Fr2AsOF5 [I4mm], -0.8% uniaxial strain along [110] | LDA | hole eff. mass (directional harmonic avg.): 2.008 m_0
Ge2H12Ga2N2 [P21/c] | r²SCAN+rVV10 | hole eff. mass (directional harmonic avg.): 1.364 m_0
Ga4B2N4AsP [Cm] | LDA | hole eff. mass (directional harmonic avg.): 0.305 m_0
FeC4O4 [Ibam, no. 72] | MS-PBEl | hole eff. mass (directional harmonic avg.): 3.416 m_0
Pb3STe2 [Immm, no. 71], biaxially strained by +1.5% in the (010) plane | PBEsol | hole eff. mass (directional harmonic avg.): 0.122 m_0 | E_strain: 5.533 meV per atom | average in-plane stress (tensile positive): 1.868 GPa
KFr3Br4 [Cmmm, no. 65], -3% [010] uniaxial strain | PBEsol (remark: doubtful) | hole eff. mass (directional harmonic avg.): 1.017 m_0
HgLi2SiSe4 [Pmn21, no. 31] | PBEsol (remark: doubtful) | hole eff. mass (directional harmonic avg.): 0.733 m_0
ullmannite-type BiIrS | r2SCAN | hole eff. mass (directional harmonic avg.): 0.422 m_0
Sc4Ba3O9 [R3, no. 146], at the lattice parameters of Sr3Sc4O9 | HLE16 | hole eff. mass (directional harmonic avg.): 1.505 m_0
Cs2InBiI6 [R3] | optB88-vdW | hole eff. mass (directional harmonic avg.): 0.067 m_0
2H-CuYO2, biaxially strained by -4.5% in the (0001) plane | r2SCAN (remark: doubtful) | hole eff. mass (directional harmonic avg.): 5.200 m_0
Sb2TeO6 [Ccce, no. 68] | PBEsol | hole eff. mass (directional harmonic avg.): 1.314 m_0 | median ħω of optical transitions: 5.021 eV
Li2ZnSnS4 [Pc] | r2SCAN | hole eff. mass (directional harmonic avg.): 0.799 m_0
COS [R3m, no. 160], biaxially strained by +1% in the (10-10) plane | rev-vdW-DF2 (remark: doubtful) | hole eff. mass (directional harmonic avg.): 3.655 m_0
NS3F [Pc, no. 7] | r²SCAN+D3(BJ) (remark: doubtful) | hole eff. mass (directional harmonic avg.): 1.982 m_0
GaCd2LiS4 [I-4, no. 82], biaxially strained by +1.5% in the (001) plane | mBEEF | hole eff. mass (directional harmonic avg.): 0.687 m_0
C12H8N2O4 [P-1, no. 2], at 1 GPa | r²SCAN+D3(BJ) (remark: doubtful) | hole eff. mass (directional harmonic avg.): 5.574 m_0
Li2RbCsGeO4 [P-1, no. 2], at the lattice parameters of CsRbLi2SiO4 | PBEsol (remark: doubtful) | hole eff. mass (directional harmonic avg.): 3.637 m_0
ordered Rb2.5Li0.5Sb0.5As0.5 [R3m, no. 160], at the lattice parameters of K5LiSbAs | r2SCAN | hole eff. mass (directional harmonic avg.): 1.239 m_0
Bi2O2Se [I4/mmm, no. 139], -1.6% [100] uniaxial strain | r2SCAN | hole eff. mass (directional harmonic avg.): 0.502 m_0 | E_strain: 2.030 meV per atom | σ_uniaxial (tensile > 0): -2.074 GPa [expt.: unstrained Bi2O2Se (I4/mmm): hole mass 2.41 m_e (single crystal, longitudinal, ARPES)]
C6H6INO [P21], at 1 GPa | GAM | hole eff. mass (directional harmonic avg.): 1.538 m_0
β-cristobalite SiO2 [I-42d, no. 122], biaxially strained by +2.4% in the (100) plane, cell otherwise fixed | SCAN+rVV10 | hole eff. mass (directional harmonic avg.): 3.176 m_0 | E_strain: 5.515 meV per atom | average in-plane stress (tensile positive): 2.668 GPa
Si [C2/m] | rSCAN | hole eff. mass (directional harmonic avg.): 0.236 m_0 [expt.: Si (Fd-3m): hole mass 0.56 m_e (averaged mass)]
C4H9N5 [C2/c, no. 15] | r2SCAN (remark: doubtful) | hole eff. mass (directional harmonic avg.): 3.601 m_0
GeH2F2 [C2/m, no. 12] | rVV10 (remark: doubtful) | hole eff. mass (directional harmonic avg.): 2.478 m_0
SnZrLi8O8 [Amm2, no. 38] | LDA (remark: doubtful) | hole eff. mass (directional harmonic avg.): 4.946 m_0
MnCs2F6 [P-3m1, no. 164] | LDA (remark: doubtful) | hole eff. mass (directional harmonic avg.): 8.068 m_0
CdHgMgS3 [P3m1, no. 156] | mBJ | hole eff. mass (directional harmonic avg.): 0.593 m_0
ordered Si0.5Ge0.4Sn0.1 [Imm2, no. 44] | r2SCAN (remark: doubtful: the gap is so narrow that the bands may be inverted) | hole eff. mass (directional harmonic avg.): 0.152 m_0
ordered Zr0.5Ti0.5PdSi [P-4m2, no. 115] | rSCAN | hole eff. mass (directional harmonic avg.): 0.699 m_0
Sc2CF2 [R-3m, no. 166], [11-20]–[0001] shear strain: +1.5% | LDA (remark: doubtful) | hole eff. mass (directional harmonic avg.): 1.022 m_0
MgCdZnHgTe4 [Pmm2] | SCAN+rVV10 | hole eff. mass (directional harmonic avg.): 0.200 m_0